Computed values

PET-OMAD-S (machine-learned potential) run on Al5InN6 (P4/mmm, #123) finished: formation energy = -1.01 eV/atom
r²SCAN run on Ti3Mo3Al2C4 (P3m1, #156), at 5 GPa finished: density of states within about 0.4 eV of the Fermi level = 0.394 states/eV per atom
PBEsol run on NaSnP (P6_3mc, #186) finished: formation energy = -0.31 eV/atom
PBEsol run on ordered Sn0.5Ge0.5 (I-4m2, #119), +1.2% uniaxial strain along [110] (remark: doubtful) finished: energy relative to the unstrained cell = 1.117 meV/atom
PBE+U run on Pt3V4O13 (R3m, #160) finished: volume = 14.0 Å³/atom
PBEsol run on SnSi4Ge5 (Cm) finished: calculated band gap = 0.23 eV
PBE+D3(BJ) run on ordered TaMoS3.5Se0.5 (P3m1, #156), +0.75% biaxial strain in the (0001) plane finished: density of states within about 0.4 eV of the Fermi level = 0.326 states/eV per atom, energy relative to the unstrained cell = 1.503 meV/atom, mean in-plane stress, positive in tension = 1.928 GPa
LDA run on PdSn4 (Ccce, #68) finished: volume = 23.0 Å³/atom [measured: volume = 23.55 Å³/atom (diffraction)]
r²SCAN run on ordered Hf0.5Zr0.5O2 (P4/mmm, #123) (remark: doubtful) finished: electron effective mass = 0.89 m_e
r²SCAN run on ordered PtSi0.25Ge0.75 (Pm, #6) finished: lattice constant a = 5.754 Å, lattice constant b = 3.671 Å, lattice constant c = 6.101 Å, density = 13.22 g/cm³, mean distance to the nearest neighbour = 2.463 Å, β of the conventional cell = 90.18 °
PET-OMat-S (machine-learned potential) run on Ag3Cu3N2 (P-4m2, #115) finished: volume = 17.0 Å³/atom
r²SCAN run on CSi3 (P3m1, #156), -0.5% biaxial strain in the (0001) plane finished: volume = 14.6 Å³/atom
PBE run on TiNbSe4 (Cmmm, #65) finished: density of states at the Fermi level = 0.569 states/eV per atom
LDA run on ordered NbMoS2.5Se1.5, two-dimensional structure, +3% biaxial strain in its plane finished: density of states within about 0.2 eV of the Fermi level = 0.503 states/eV per atom
PBE run on Sr2PbTiO6 (P4mm, #99), +0.5% uniaxial strain along [100] finished: calculated smallest direct gap = 1.519 eV
EAM (force field) run on WMo2Pt6 (C2/m, #12), -1.6% uniaxial strain along [001] finished: energy relative to the unstrained cell = 1.789 meV/atom, uniaxial stress, positive in tension = -2.444 GPa
Stillinger-Weber (force field) run on ordered ZnS0.5Te0.5 (P-4m2, #115) finished: volume = 24.2 Å³/atom
r²SCAN run on hcp palladium finished: lowest optical phonon at the zone centre (negative if imaginary) = 59.51 cm⁻¹
PBEsol run on PbO (lead(II) oxide), two-dimensional structure, +0.5% biaxial strain in its plane finished: lowest optical phonon at the zone centre (negative if imaginary) = 79.14 cm⁻¹
PBE+U run on Cs2In2Mn2O7 (P-31m, #162) finished: volume = 15.6 Å³/atom
SevenNet-l3i5 (machine-learned potential) run on LiIr (P-6m2, #187) finished: volume = 13.6 Å³/atom [measured: volume = 13.36 Å³/atom (diffraction)]
PBEsol run on HfSi (hafnium monosilicide) (Cmmm, #65) finished: volume = 17.1 Å³/atom [measured: HfSi (Pnma): volume = 16.97 Å³/atom (diffraction)]
r²SCAN0 run on MgSeO4 (Cmcm), on the lattice of MgCrO4 finished: calculated band gap = 6.17 eV
PBEsol run on GaTiO3 (R-3) finished: volume = 10.1 Å³/atom